rock-salt PbS by r²SCAN => longitudinal velocity of sound 3.68 km/s; vs lab value: longitudinal speed of sound 3450 m/s, or 3.45 km/s (300 K, ultrasonic pulse-echo)
RbC8 [Fddd] by vdW-DF2 => longitudinal velocity of sound 8.56 km/s, shear wave velocity 5.22 km/s, ΘD 291 K; vs lab value: Debye temperature 361.9 K (calorimetric, low-temperature calorimetry)
spinel CdCr2Se4 by AM05 => longitudinal velocity of sound 4.30 km/s, shear wave velocity 2.12 km/s, ΘD 252 K; vs lab value: Debye temperature 237 K (polycrystal, calorimetric, low-temperature heat capacity)
KI [Fm-3m] by optB86b-vdW => longitudinal velocity of sound 2.64 km/s, shear wave velocity 1.46 km/s, ΘD 130 K; vs lab value: longitudinal speed of sound 2.57 km/s (298 K), transverse speed of sound 1.382 km/s (rock salt, single crystal, 295 K, Hill average of single-crystal constants, ultrasonic pulse), Debye temperature 132 K (limit as T approaches 0 K)
hexagonal WC by LAK => longitudinal velocity of sound 7.20 km/s, shear wave velocity 4.42 km/s, ΘD 660 K; vs lab value: longitudinal speed of sound 7.04 km/s (ceramic, hot-pressed, 2.8 wt% W2C, about 1% porosity), transverse speed of sound 4.18 km/s (ultrasonic), Debye temperature 617 K (from elastic constants, per gram-atom of alloy)
alunite (KAl3(SO4)2(OH)6) by r2SCAN+D3 => longitudinal velocity of sound 7.12 km/s, shear wave velocity 4.43 km/s, ΘD 682 K
rutile CrO2 [P42/mnm] by rev-vdW-DF2 => longitudinal velocity of sound 9.00 km/s, shear wave velocity 4.84 km/s, ΘD 746 K
L12 ZrRh3 [Pm-3m] by MS2 => longitudinal velocity of sound 6.12 km/s, shear wave velocity 3.46 km/s, ΘD 462 K; vs lab value: Debye temperature 436 K (calorimetric)
spinel CuRh2S4 [Fd-3m] by PBE => longitudinal velocity of sound 5.29 km/s, shear wave velocity 2.48 km/s, ΘD 322 K
zinc-blende InP [F-43m] by r2SCAN+D3 => longitudinal velocity of sound 4.95 km/s, shear wave velocity 2.69 km/s, ΘD 301 K; vs lab value: longitudinal speed of sound 5.16 km/s, transverse speed of sound 3.08 km/s, Debye temperature 420 K (cubic, 300 K)
La3Te4 [I-43d] by PBE => longitudinal velocity of sound 3.49 km/s, shear wave velocity 1.85 km/s, ΘD 192 K; vs lab value: Debye temperature 205 K (calorimetric, low-temperature heat capacity)
LiCa3OsO6 [R-3c] by vdW-DF3-opt2 => longitudinal velocity of sound 6.04 km/s, shear wave velocity 3.40 km/s, ΘD 491 K
chalcopyrite CdGeAs2 by optB88-vdW => longitudinal velocity of sound 4.09 km/s, shear wave velocity 2.22 km/s, ΘD 247 K; vs lab value: longitudinal speed of sound 3.78 km/s, Debye temperature 253 K (single crystal)
PtTe [R-3m] by PBEsol => longitudinal velocity of sound 3.03 km/s, shear wave velocity 1.55 km/s, ΘD 179 K
Tl [P63/mmc] by revTPSS => longitudinal velocity of sound 2.00 km/s, shear wave velocity 0.825 km/s, ΘD 88.7 K; vs lab value: longitudinal speed of sound 1630 m/s (hcp), transverse speed of sound 480 m/s, or 0.48 km/s, Debye temperature 78.5 K (low-temperature value)
CaMgSi [Pnma] by r²SCAN => longitudinal velocity of sound 7.09 km/s, shear wave velocity 4.45 km/s, ΘD 513 K
cubic CoSe2 [Pa-3] by RPBE => longitudinal velocity of sound 4.79 km/s, shear wave velocity 2.83 km/s, ΘD 361 K; vs lab value: Debye temperature 345 K (calorimetric, low-temperature specific heat)
Fe2As [P4/nmm] by r²SCAN => longitudinal velocity of sound 4.60 km/s, shear wave velocity 2.08 km/s, ΘD 288 K; vs lab value: Debye temperature 296 K (polycrystal, calorimetric, low-temperature specific heat)
pyrite-type PtSb2 [Pa-3] by AM05 => longitudinal velocity of sound 4.34 km/s, shear wave velocity 2.41 km/s, ΘD 281 K; vs lab value: Debye temperature 330 K (pyrite, single crystal, 0 K, calorimetric, approximate)
CeNi2Al3 [P6/mmm] by optB88-vdW => longitudinal velocity of sound 5.98 km/s, shear wave velocity 3.42 km/s, ΘD 446 K
zinc-blende AlAs [F-43m] by MS2 => longitudinal velocity of sound 6.08 km/s, shear wave velocity 3.49 km/s, ΘD 404 K; vs lab value: longitudinal speed of sound 5.7 km/s (approximate, derived from GaAs/AlAs superlattice line frequencies with elastic model, along growth axis, Raman folded acoustic phonons), Debye temperature 417 K (cubic, 300 K)
LaV2Al20 [Fd-3m] by optB88-vdW => longitudinal velocity of sound 6.94 km/s, shear wave velocity 4.12 km/s, ΘD 529 K; vs lab value: Debye temperature 430 K (CeCr2Al20-type cubic, powder, calorimetric, heat capacity)
bixbyite Y2O3 by vdW-DF2 => longitudinal velocity of sound 6.64 km/s, shear wave velocity 3.52 km/s, ΘD 466 K; vs lab value: longitudinal speed of sound 6.66 km/s (cubic, polycrystal, 298 K, resonance), transverse speed of sound 3.712 km/s (polycrystal, 99.7% dense, ultrasonic), Debye temperature 460 K (bixbyite)
L10 PtHg by vdW-DF2 => longitudinal velocity of sound 2.62 km/s, shear wave velocity 0.917 km/s, ΘD 110 K; vs lab value: PtHg (tetragonal, P4/mmm): Debye temperature 206 K (from recoil-free fraction, in two-phase PtHg/Hg2Pt sample, 199Hg Mössbauer spectroscopy)
AlB2-type CrB2 by vdW-DF2 => longitudinal velocity of sound 9.30 km/s, shear wave velocity 5.64 km/s, ΘD 916 K; vs lab value: Debye temperature 726 K
marcasite-type RuSb2 by r2SCAN+D3 => longitudinal velocity of sound 5.30 km/s, shear wave velocity 3.18 km/s, ΘD 375 K; vs lab value: Debye temperature 359 K (single crystal, calorimetric, specific heat)
Nb3Ir [Pm-3n] by r²SCAN => longitudinal velocity of sound 5.77 km/s, shear wave velocity 3.11 km/s, ΘD 398 K; vs lab value: Debye temperature 377 K (A15)
CsCl-type CsI [Pm-3m] by BLYP => longitudinal velocity of sound 1.81 km/s, shear wave velocity 0.959 km/s, ΘD 78.8 K; vs lab value: longitudinal speed of sound 2.225 km/s (CsCl type, 286 K, Hill average of single-crystal elastic constants, ultrasonic pulse), transverse speed of sound 1.267 km/s (CsCl structure, polycrystal, derived from elastic constants and density, VRH average), Debye temperature 100 K
magnetite (Fe3O4) [Fd-3m] by revPBE => longitudinal velocity of sound 6.70 km/s, shear wave velocity 3.19 km/s, ΘD 482 K; vs lab value: longitudinal speed of sound 7.4 km/s (magnetite), transverse speed of sound 3407 m/s (magnetite, inverse spinel, single crystal, isotropic aggregate average from single-crystal constants, GHz ultrasonic interferometry), Debye temperature 314 K (300 to 800 K, effective value for Fe on octahedral B site only, from recoil-free fraction, Mössbauer line areas)
α-NbO2 [I41/a] by revPBE+D3 => longitudinal velocity of sound 7.46 km/s, shear wave velocity 3.70 km/s, ΘD 540 K; vs lab value: longitudinal speed of sound 7.832 km/s (tetragonal, 296 K, Hill average from single-crystal constants, ultrasonic pulse), transverse speed of sound 4.041 km/s (tetragonal, 296 K, Hill average from single-crystal constants, ultrasonic pulse), Debye temperature 597 K (from elastic constants, from low-temperature ultrasonic elastic constants)
PbTaSe2 [P-6m2] by vdW-DF-cx => longitudinal velocity of sound 3.18 km/s, shear wave velocity 1.48 km/s, ΘD 142 K; vs lab value: Debye temperature 144 K (single crystal, calorimetric, low-temperature heat capacity)
rock-salt PbTe [Fm-3m] by MS2 => longitudinal velocity of sound 3.10 km/s, shear wave velocity 1.81 km/s, ΘD 175 K; vs lab value: longitudinal speed of sound 2910 m/s (300 K, ultrasonic pulse-echo), transverse speed of sound 1610 m/s, or 1.61 km/s (300 K, ultrasonic pulse-echo), Debye temperature 125 K (cubic, single crystal)